Q: What does PBEsol give for Tl2TaSCl5 (I4mm, No. 107)?
A: The volume per atom is 26.0 Å³/atom.

Task: estimate the PBEsol result for RuGa2 intermetallic (P4/mmm, No. 123).
Answer: volume per atom 16.6 Å³/atom

Task: estimate the r2SCAN result for PdAg2Sn4 intermetallic (R-3m, No. 166).
Answer: volume per atom 23.3 Å³/atom

Task: estimate the HSE06 result for Si3C4 (C2/m, No. 12) ([100], [010] shear strain component = +4.5%).
Answer: theoretical lowest direct band-gap energy E_dir 2.337 eV, reciprocal of the direction-averaged inverse hole effective mass 0.446 mₑ, strain energy per atom 13.67 meV per atom and shear stress component 9.879 GPa

Q: What does r2SCAN give for Au8Cd3 intermetallic (C2/m, No. 12)?
A: The mean bond length between the Cd site and its 12 nearest neighbours is 2.949 Å.

Task: estimate the r2SCAN+D4 result for C4H3BrN2 (P2_1/c, No. 14) (P = 3 GPa).
Answer: CBM effective mass 2.99 mₑ

Task: estimate the PBEsol+DMFT result for ordered NbS0.5Se0.5Te (P3m1, No. 156) (P3m1 atomic arrangement with 8% mixed pairs).
Answer: largest screened d-shell local moment in the paramagnetic phase 0.275 μ_B, largest equal-time local magnetic moment of any d shell 1.735 μ_B and QP mass enhancement 1.165

Experiment gives Ga0.6Al0.4As (alloy, F-43m) a band gap of 1.92 eV (film, 296 K, band-edge photoluminescence peak energy, composition by AES).
Q: What does HSE06 give for ordered Ga0.6Al0.4As (I-4m2, No. 119) (-2% isotropic strain within the (001) plane) (remark: doubtful: the k-mesh, or the interpolation on it, may be too coarse)?
A: The theoretical band gap is 1.91 eV.

Q: What does EAM (force field) give for Fe3Co2Pt6Ni intermetallic (Amm2, No. 38)?
A: The volume per atom is 12.8 Å³/atom.

Task: estimate the SevenNet-l3i5 (machine-learned potential) result for Sr2ZrTaO6 (Fm-3m) (remark: without LO-TO splitting).
Answer: highest phonon wavenumber at q = 0 (without LO–TO splitting) 777 cm^-1

Task: estimate the PBEsol result for Co3Ni intermetallic (R-3m, No. 166) (+3% isotropic strain within the (0001) plane).
Answer: N(E) within ~0.2 eV of EF 1.151 states/eV per atom, average Fermi velocity 2.879 10⁵ m/s, spin polarization near the Fermi level -73.55 %, largest local spin magnetic moment μ_spin 1.755 μ_B, strain energy per atom 26.29 meV per atom and mean biaxial stress (tension positive) 13.38 GPa

Q: What does LDA give for Te2Se (P6_3mc, No. 186) (input geometry: Cmc2_1, No. 36)?
A: The E_f is 0.01 eV per atom.

Q: What does AM05 give for hafnium gallium carbide (Hf6Ga2C) (P4/mmm, No. 123) (remark: doubtful: it includes the strain energy of another functional's geometry)?
A: The E_f is -0.42 eV per atom.

When Sn3SSe5 (alloy, P-3m1) is measured, the optical gap is 1.41 eV (300 K, piezoreflectance).
Task: estimate the rev-vdW-DF2 result for Sn3SSe5 (Cm, No. 8).
Answer: theoretical band gap 0.41 eV

Task: estimate the PBEsol result for CaZn2Si2 (I4/mmm).
Answer: volume per atom 17.6 Å³/atom

Q: What does PBEsol give for ZnAt2 (I-42d, No. 122)?
A: The volume per atom is 38.9 Å³/atom.